Computed values

When paramontroseite vanadium dioxide (+2.4% biaxial strain in the (010) plane) is calculated with HSE06 (remark: doubtful), the calculated bandgap energy is 1.2 eV. As measured, unstrained VO2 (P21/c) has a band gap of 0.6 eV.

We ran PBEsol on GeSi5 (Imm2, orthorhombic) (-0.75% uniaxial strain along [010]) (remark: doubtful) and found that its mean clamped-ion dielectric constant is 13.86, its average κL at room temperature is 53.17 W/(m K), its average κL at room temperature (isotopically pure) is 57.85 W/(m K) and its isotropically averaged refractive index n(λ → ∞) is 3.723.

We ran PBEsol on fcc palladium and found that its C44 is 77.11 GPa, its Poisson's ratio (Voigt–Reuss–Hill average) is 0.379, its vL (polycrystal) is 4.782 km s⁻¹, its vt (polycrystal) is 2.108 km s⁻¹ and its Debye characteristic temperature from elastic data is 289.6 K. Experiment gives it a C44 of 71.6 GPa (fcc), a Poisson's ratio of 0.39 (polycrystal, 295 K), a longitudinal speed of sound of 4.68 km/s (polycrystal), a transverse speed of sound of 1900 m/s (fcc) and a Debye temperature of 274 K (low-temperature value).

We ran rVV10 on Mo3SSe4Te (Cm) (-3.6% biaxial strain in the (100) plane) and found that its mean biaxial stress (tension positive) is -4.598 GPa.

When WFe2ScN (P4/mmm, tetragonal) is calculated with r2SCAN, the calculated density is 9.056 g/cc, the average nearest-neighbor distance is 2.172 Å, the lattice parameter along the a axis is 3.999 Å, the lattice parameter c is 4.064 Å and the average distance from the W site to its 2 nearest neighbors is 2.032 Å.

We ran HSE06 on BAlAs2 (Pmm2, orthorhombic) (-1.5% biaxial strain in the (001) plane) and found that its maximum first-shell bond length around arsenic is 2.411 Å and its strain perpendicular to the (001) plane is 1.142 %.

We ran r²SCAN0 on zincblende cadmium sulfide (F-43m, cubic) (+3% shear strain between [110] and [001]) and found that its calculated minimum direct band gap is 2.970 eV. Experiment gives unstrained CdS (sphalerite, F-43m) a band gap of 2.4 eV.

When Ga2AlN2P (P3m1) is calculated with PBEsol, the E_f is -0.5 eV/atom.

When HfGa2Al (I4/mmm, tetragonal) is calculated with PBEsol, the Debye characteristic temperature from elastic data is 397.0 K.

We ran PBEsol+D3(BJ) on CsNO2 (Cm) (remark: doubtful) and found that its effective mass of electrons is 6.59 mₑ.

When Sr2In2Si2PN5 (P1, triclinic) is calculated with r2SCAN (remark: without LO-TO splitting), the highest optical phonon frequency at Γ is 899 cm⁻¹.

When NiAs-type aluminum arsenide (-1.2% biaxial strain in the (0001) plane) is calculated with PET-MAD-S 1.6 (machine-learned potential), the average volume per atom is 18 Å3/atom. In experiments on unstrained AlAs (F-43m), the volume is 22.67 Å³/atom (diffraction).